Calculated properties

Crystal, Symmetry, Case, Method, Remark, Result, experimental value
CrBr2, C2/m, under 6 GPa, rVV10, not the ground state; without LO-TO splitting, highest Γ-point phonon frequency 265 1/cm, -
MnCd2Te3, Cm, uniaxially strained by +2% along [010], LDA, doubtful, hole effective mass m_h* harmonically averaged over directions 0.835 m_0, -
Ni8FeCo7, Fmmm, -, PBE, -, net spin moment 1.3 μB per atom, -
SiP2O7, P63/m, -, PBE, -, ΔH_f -2.3 eV per atom, -
SnAlCu6, Pmm2, -, SevenNet-l3i5 (machine-learned potential), -, frequency of the lowest Γ-point optical mode (negative values denote imaginary frequencies) 86.50 1/cm, -
InNiCo, P3m1, -, vdW-DF, -, calculated energy gap 0.0 eV, -
PbSnSeTe, R3m, -, PBEsol, -, frequency of the lowest Γ-point optical mode (negative values denote imaginary frequencies) 41.50 1/cm, -
Mg2Pb, Fm-3m, -, r2SCAN, -, cell volume per atom 26 A^3/atom, "volume 26.38 Å³/atom (293 K, diffraction)"
SnGeSi2O8, P3m1, -, PBEsol, -, calculated energy gap 3.0 eV, -
NbLiO3, Pnma, -, PBEsol, -, E − E(Pm-3m) -134.7 meV/atom, -
Bi2La, Cmce, -, PBE, -, electronic density of states near the Fermi level (within about 0.4 eV) 0.430 states/eV per atom, -
Mg7Li, P-6m2, (0001)-plane biaxial strain: +1%, MEAM (force field), -, total energy per atom referenced to zero strain 0.913 meV/atom; mean in-plane stress σ_∥ (positive = tensile) 0.629 GPa, -